Calculated properties

1. portlandite (CaH2O2), biaxially strained by -1.5% in the (0001) plane: PBE+D3(BJ) cell volume per atom 10 Å³ per atom; vs observed: unstrained CaH2O2 (P-3m1): volume 10.97 Å³/atom (298 K, diffraction)